Bi3AsSe2 (space group C2/c)
functional: r2SCAN+rVV10
net magnetic moment μ: 0.00 μ_B/atom

δ-WN, wavelength: 532, thickness: 10
functional: DFT-PBEsol
yellowness (b*): 23
C*: 24
solar absorptance of a flat surface: 27 %
daylight transmittance at a film thickness of 10 nm: 51 %
width of the photon-energy interval showing hyperbolic behaviour: 0.00 eV
variation of reflectance R with polarisation at 532 nm: 34 points

triclinic SrGeO3 (space group P-1, triclinic)
functional: DFT-HSE06
calculated Eg^dir: 5.15 eV
experimental value: SrGeO3 (cubic perovskite, Pm-3m): smallest direct gap = 3.5 eV

monoclinic AgTa3O8 (space group P21/c, monoclinic)
functional: DD-r2SCANH with spin-orbit coupling
Eg^dir − Eg (DD-r2SCANH): 0.09 eV

sphalerite ZnTe
functional: DD-RSH-CAM with spin-orbit coupling
calculated difference between the lowest direct and fundamental band gaps (E_dir − Eg) in DD-RSH-CAM: 0.00 eV

monoclinic Cd2Sn2AsP3 (space group C2, monoclinic)
functional: DFT-r2SCAN
modulus of elasticity in shear: 30 GPa
Young's modulus of elasticity: 78 GPa

A15 Ti3Ir
functional: r2SCAN, for the best-conducting or the mean polarisation
remark: above a zero of ε1 at 1.21 eV that is too damped to count
Epl of the lowest plasmon mode (best-conducting or average polarization): 10.46 eV

wolframite-type ScTaO4 (space group P2/c)
functional: DD-RSH-CAM with spin-orbit coupling
calculated energy band gap: 6.99 eV

trigonal W2TeS3 (space group P3m1, trigonal), (11-20)-oriented surface
functional: r2SCAN+rVV10
specific surface energy: 1.78 J m-2

Ta2NbMoTe8 (space group Imm2)
functional: vdW-DF3-opt2
net magnetic moment μ: 0.00 μ_B/atom

pyrite-type SnN2
functional: r2SCAN+rVV10
E_form: 0.24 eV atom⁻¹

monoclinic Nb2Se3 (space group P21/m, monoclinic)
functional: r2SCAN+rVV10
atomic volume: 20.3 Å³/atom
experimental value: volume = 20.02 Å³/atom (diffraction)

YGa3 (space group Pm-3m)
functional: DFT-r2SCAN
net magnetic moment μ: 0.00 μ_B/atom

double perovskite Sr2NiMoO6 (space group I4/m, tetragonal)
functional: DFT-r2SCAN
bulk elastic modulus: 154 GPa

tetragonal Hf2NbTe2 (space group I4/mmm, tetragonal)
functional: Eliashberg theory (on r2SCAN's linear response, with PBEsol's spin-orbit correction)
r2SCAN electronic specific heat coefficient γ, including any spin-orbit correction: 7.41 mJ/(mol K²)
r2SCAN superconducting critical temperature from the anisotropic Eliashberg equations with any spin–orbit coupling (SOC) correction applied: 0.2 K
electron-phonon coupling strength: 0.378
Tc from the isotropic Eliashberg equations using r2SCAN with any SOC correction applied: 0.1 K
London magnetic penetration depth of the defect-free crystal (r2SCAN plus any SOC correction): 68 nm
ξ0 (clean limit, r2SCAN + any SOC correction): 3282 nm

BaTiO3 (space group Amm2)
functional: r2SCANh
calculated Eg^dir: 4.00 eV
ρ: 5.99 g/cm^3
formation energy ΔEcp relative to the most competing phases: -40 meV/atom
experimental value: BaTiO3 (phase not stated): density = 5.9873 g/cm³ (powder, X-ray density, calcined at 900 C, X-ray diffraction); BaTiO3 (tetragonal, P4mm): smallest direct gap = 3.13 eV (single crystal, 298 K, from k^2 extrapolation, optical absorption edge)